Calculated properties

Formula, Space group, Case, Method, Remark, Result, measured
lutetium orthovanadate, C2/c, "Bi(V), 1 in 4", HSE06, -, calculated widest gap near the Fermi level 3.518 eV; calculated gap between filled and empty levels 3.518 eV, undoped LuVO4 (I41/amd): band gap = 3.76 eV (optical absorption)
orthorhombic lanthanum indate, -, -, HISS, -, calculated widest gap near the Fermi level 5.218 eV; calculated gap between filled and empty levels 5.218 eV, -
RhCdF6, R-3, -, r²SCAN+rVV10, -, calculated widest gap near the Fermi level 1.906 eV; calculated gap between filled and empty levels 0.343 eV, -
TlYP2Se6, P2_1, "Cl(Se) (site 6 of 6), 4.17% Cl", B3LYP, doubtful, calculated widest gap near the Fermi level 1.369 eV, -
WO3, Pbcm, "V substituting for W, 1 in 8", HSE06, -, calculated widest gap near the Fermi level 2.173 eV; calculated gap between filled and empty levels 0.000 eV, "undoped WO3 (phase not stated): band gap = 2.7 eV (indirect, approximate)"
calcium orthostannate, Pbam, "P(O) (4-fold site), 1 in 16", r²SCANh, -, calculated widest gap near the Fermi level 1.419 eV; calculated gap between filled and empty levels 1.419 eV; net spin moment of the cell 1 μB; largest spin moment on one atom 0.533 μB, undoped Ca2SnO4 (Pbam): band gap = 5.05 eV
ordered PbS0.125Se0.75Te0.125, Cmmm, -, HSE06, -, calculated widest gap near the Fermi level 0.743 eV; calculated gap between filled and empty levels 0.743 eV, -
Cd6S5Se, R3, "neutral V(S) (site 3 of 3), 24-atom cell", r²SCANh, -, calculated widest gap near the Fermi level 2.050 eV; calculated gap between filled and empty levels 2.050 eV, -
NaAgO, Cmme, -, LDA, -, calculated widest gap near the Fermi level 0.867 eV; calculated gap between filled and empty levels 0.867 eV, -
enargite-type copper thiophosphate, -, "Sb(S) (site 2 of 3), 3.12% Sb", HISS, -, calculated widest gap near the Fermi level 1.191 eV; net spin moment of the cell 1 μB; largest spin moment on one atom 0.223 μB, -
SiN2, Pa-3, "Cl(Si), 1 in 16", LC-ωPBE, doubtful, calculated widest gap near the Fermi level 5.981 eV, -
BaGa2B2O7, Cmcm, "neutral Ga vacancy, 24-atom cell", r2SCAN, -, calculated widest gap near the Fermi level 3.142 eV; calculated gap between filled and empty levels 0.040 eV, -